Simulation summary

Within MACE-MPA-0 (machine-learned potential), Rb4RhAuC4 (P-3m1) (remark: without LO-TO splitting) is found to have a top optical phonon of 1735 cm-1.
A freestanding sheet of nickel dioxide (NiO2) (-1.5% biaxial strain in its plane) was studied in PBEsol (remark: without LO-TO splitting), where its top optical phonon equals 675 cm-1.
Experimentally, unstrained CuCl (F-43m) has a highest zone-centre phonon of 173 cm⁻¹ (single crystal, 80 K, Raman). Within CHGNet 0.3.0+D3(BJ) (machine-learned potential), zinc-blende CuCl (F-43m) (+1.5% biaxial strain in the (110) plane) (remark: without LO-TO splitting) is found to have a top optical phonon of 150 cm-1.
In2PAs (P-4m2) (+2.4% shear strain between [110] and [001]) was studied in GFN1-xTB (tight binding) (remark: without LO-TO splitting), where its top optical phonon equals 328 cm-1.